Calculated properties

formula; space group; case; functional; remark; result; experiment
ε-FeSi; P213; Li substituting for Si, 1 in 16; r2SCAN; doubtful: the cells may be in different spin or electronic states, so their differences needn't come from the stated change; substitution energy 1.05 eV; -
F6 Fr1 Ru1; R-3m; -; HLE17; -; largest spin moment on one atom 2.209 μB; -
Bi2 Se1 Te2; P2_1/m; (0 1 0) surface plane, 4.3 Å film; TM; -; ionization energy 5.32 eV; -
Ni2 P2 Sr1; I4/mmm; -; MACE-MPA-0 (machine-learned potential); -; "elastic constant C44 27.62 GPa; Poisson's ratio (Hill average) 0.283; longitudinal speed of sound in a polycrystal 4.134 km/s; transverse speed of sound in a polycrystal 2.275 km/s; elastic Debye temperature 293.0 K"; Ni2 P2 Sr1 (Immm): Debye temperature = 348 K (calorimetric, specific heat)
B1 SrS; -; (0 0 1) surface plane, 12.0 Å film; LDA; -; electron affinity 2.44 eV; -
HfTaMn2; P4/mmm; (110) surface, 4.3 Å film; r2SCAN; doubtful; work function 4.33 eV; -
Cu1 Se4 Ta4 Te4; F-43m; neutral Se_Te defect, 52-atom cell; r2SCAN; -; density of states within about 0.4 eV of the Fermi level 0.681 states/eV per atom; -
UCoSn; P-62m; -; PBEsol; -; formation energy -0.11 eV/atom; -
Al1 Ga1 N4 Zn3; Cc; -; PBEsol; -; formation energy -0.34 eV/atom; -
Rb2AgNbS4; Fddd; (010) surface, 6.8 Å film; HSE06; -; ionization energy 5.38 eV; -
Ti4AlC2S; P-6m2; -; PET-MAD-S 1.6 (machine-learned potential); -; "shear modulus (Hill average) 121.3 GPa; Young's modulus (Hill average) 286.0 GPa; elastic constant C11 302.7 GPa; elastic constant C12 68.40 GPa; elastic constant C13 77.97 GPa; elastic constant C33 282.3 GPa"; -
Ag2 In1 S1 Se2; Cc; Sn_In defect, 1 in 6; SevenNet-l3i5 (machine-learned potential); -; substitution energy -0.24 eV; -
SrTeO4; I41/a; neutral Sr vacancy, 24-atom cell; TM; -; "net spin moment of the cell 2 μB; largest spin moment on one atom 0.410 μB"; -
In1 S1 Te1; Cmcm; -; SevenNet-0 (machine-learned potential); doubtful: it relaxed to a cell whose proportions differ from the given one's by over 8%; lowest optical phonon at the zone centre (negative if imaginary) -43.48 cm⁻¹; -
Ti2SnPtS8; P3m1; neutral Sn-on-S antisite (site 5 of 8), 36-atom cell; TASK; -; "net spin moment of the cell 0.000 μB; largest spin moment on one atom 0.001 μB"; -
Au3Ge2; P-1; (010) surface, 10.5 Å film; PBEsol; -; density of states within about 0.2 eV of the Fermi level 0.437 states/eV per atom; -
Au7 Ni1; Fm-3m; neutral V_Ni defect, 32-atom cell, Ni-rich; MACE-MPA-0 (machine-learned potential); -; formation energy 0.12 eV; -
Ir1 Nb6 Ni1; Pm-3; Au_Ir defect, 1 in 4; LDA; -; density of states within about 0.4 eV of the Fermi level 0.995 states/eV per atom; -
SbPS4; C2221; (110) surface, 5.4 Å film; PBEsol; -; electron affinity 3.82 eV; -
Cu1 Pt1 Zr4; P4/mmm; neutral Pt_Zr defect (14-fold site), 24-atom cell; r²SCAN+SOC; -; density of states within about 0.4 eV of the Fermi level 0.762 states/eV per atom; -
K5 Li1 Sb2; R-3m; Mg_Li defect, 1 in 4; r²SCAN+rVV10; doubtful; "net spin moment of the cell 0.250 μB; largest spin moment on one atom 0.025 μB"; -
Bi1 In3 Te1; P2_1/m; (0 1 0) surface plane, 7.1 Å film; PBEsol; -; surface energy 0.28 J/m2; -
P1 Ru1 Sr1; P4/nmm; (1 0 0) surface plane, 8.0 Å film; r2SCAN; -; "mean distance to the nearest neighbour 2.582 Å; distance between the film's outermost nuclei 6.188 Å; shortest distance between two atoms 2.280 Å"; -
Ba1 K2 O9 Ta3; P-3m1; Nb_Ta defect (site 2 of 2), 1 in 6; r2SCAN; -; substitution energy 0.44 eV; -
Mg3Pd4In2; P-3m1; neutral Mg-on-In antisite, 36-atom cell, from the pure elements; OFR2; doubtful: it includes the strain energy of another functional's geometry; formation energy 0.03 eV; -
C1 Ca1 La2 Sn1; P4/mmm; neutral La_i defect, 30-atom cell; r²SCAN+SOC; -; density of states within about 0.4 eV of the Fermi level 0.408 states/eV per atom; -
Ba1 Ca3 In4 Rh8; R-3m; -; SevenNet-l3i5 (machine-learned potential); -; bulk modulus 51 GPa; -
Ca4IrCu; C2/c; (001) surface, 5.3 Å film; r2SCAN; doubtful; density of states within about 0.2 eV of the Fermi level 0.610 states/eV per atom; -
C3 Hf2 V1; I4/mmm; (1 1 0) surface plane, 9.0 Å film; SevenNet-0 (machine-learned potential); -; surface energy 1.28 J/m2; -
SrSi2; R-3m; K substituting for Sr, 1 in 8; HSE06; -; substitution energy 1.38 eV; -
Cd1 Mg1 Te4 Zn2; P3m1; -; PBEsol; -; elastic Debye temperature 186.5 K; -
B1 Pt2; P6_3/mmc; Ga_Pt defect, 1 in 16; HLE17; -; density of states within about 0.4 eV of the Fermi level 0.332 states/eV per atom; -